compound, symmetry, system, functional, volume [Å³ per atom], experiment
KBaTa2O6, Fm-3m, -, r2SCAN, 13.2, -
Ag2CdSiSe4, I-42m, -, rMS-RPBEl, 26.3, -
Hf2GaN, R-3m, -, r²SCAN+D3(BJ)-ATM, 15.2, -
HfPtPdCu, I-4m2, -, HSE06, 15.4, -
strontium carbonate, R3m, -, r2SCAN, 12.8, SrCO3 (Pnma): volume 12.84 Å³/atom (diffraction)
Y2Co3Al, R-3m, -, HSE06, 15.6, -
La2PtCuC, P4/mmm, -, N12, 21.5, -
TiPt2Se6, P-3m1, at 2 GPa, rev-vdW-DF2, 20.9, -
silicon(IV) sulfide, P3221, pressure: 1.5 GPa, PBEsol, 20.2, SiS2 (I-42d) at ambient pressure: volume 21.34 Å³/atom (diffraction)
Cd5ZnTeS3Se2, Cm, -, PET-OMat-S (machine-learned potential), 27.8, -
Au3Ag3Sn2, P-6m2, -, PBEsol, 18.4, -
ZrCu4Al, F-43m, -, LDA, 13.2, -
Ba2AuSi, R3m, -, HSE06, 40.1, -
Ca4PSbBr2, P2/m, -, mBEEF, 30.6, -
NbTi2SiC4, P3m1, -, r²SCAN+SOC, 12.7, -
PbLu2O4, Cmcm, -, MACE-MPA-0 (machine-learned potential), 14.7, -
LuSbO3, R3m, -, PBEsol, 16.5, -
Sn4HgPbS2Te4, Cm, -, PET-OMat-S (machine-learned potential), 32.0, -
β-tungsten diphosphide, -, (001) in-plane biaxial strain of +1%, HISS, 14.6, unstrained WP2 (Cmc21): volume 14.64 Å³/atom (diffraction)
cubic monocalcium silicate perovskite, -, (110) in-plane biaxial strain of +1.5%, optPBE-vdW, 9.6, unstrained CaSiO3 (P-1): volume 12.18 Å³/atom (diffraction)
LaZnSi, P-6m2, -, r²SCAN+SOC, 22.6, -
LuCuSSe, P3m1, -, PET-OMat-S+D3(BJ) (machine-learned potential), 20.4, -
Cs2LiIrO6, Fm-3m, -, HSE06, 15.6, -
TaZr2, Cmmm, -, r²SCAN+D3(BJ), 20.7, -